Simulation summary

A (111) slab of Cr2Pt6B (thickness ≈ 14 Å, indices referred to the ordered cell, V substituted for the outermost Cr) was studied in DFT-HSE06, where its calculated band gap equals 0.00 eV. Zr3CoRh2Cu3Si6 (#22) was studied in DFT-r2SCAN, where its volume equals 14.4 Å³ per atom. MnFe3Te4 (#215) was studied in DFT-HSE06 (remark: not the ground state), where its calculated band gap equals 0.00 eV. Within vdW-DF3-opt1, a (101) slab of hafnium germanate (HfGeO4) (#88) (8.8 Å slab) is found to have an electron affinity of 3.13 eV. Experimentally, undoped Li2CdGeS4 (Pmn21) has a band gap of 3.15 eV. A neutral Cd vacancy in Li2CdGeS4 (Pmn21) (32-atom cell) was studied in PBE0, where its calculated widest gap near the Fermi level equals 1.900 eV, its calculated gap between filled and empty levels equals 1.897 eV, its net spin moment of the cell equals 2 μB and its largest spin moment on one atom equals 0.507 μB. Within r²SCAN-L, Ag6Al (#148) is found to have a density of states within about 0.4 eV of the Fermi level of 0.289 states/eV per atom. P(Bi) (6-fold site) in dibismuth tetroxide (BiO2) (#15) (1/12 substitution) was studied in DFT-HSE06 (remark: doubtful: it includes the strain energy of another functional's geometry), where its substitution energy equals -2.68 eV. Within SevenNet-l3i5 (machine-learned potential), the (110) surface of Ti4AgZn (P4/mmm) (4.2 Å film) is found to have a surface energy of 1.24 J/m². AgZn2AlS4 (#121) was studied in r²SCAN-L, where its hole mass (harmonic mean over directions) equals 0.719 m_e. Ga substituting for Ge in RuNiGe4 (I4/mcm) (12.5% Ga) was studied in DFT-r2SCAN, where its lattice constant a equals 5.884 Å, its lattice constant c equals 10.43 Å, its mean distance from the doped site to its 6 nearest neighbours equals 2.588 Å and its change in volume per atom equals 0.173 %. Zn2Si33C35 (#1) (two dopants in close proximity) was studied in PET-OMat-S (machine-learned potential), where its interaction energy of the pair (negative for attraction) equals 0.129 eV. Within r²SCAN+SOC, neutral Va(Al) (site 1 of 4) in Mg3LaAl8 (#143) (simulation box of 36 atoms) is found to have a density of states within about 0.4 eV of the Fermi level of 0.421 states/eV per atom.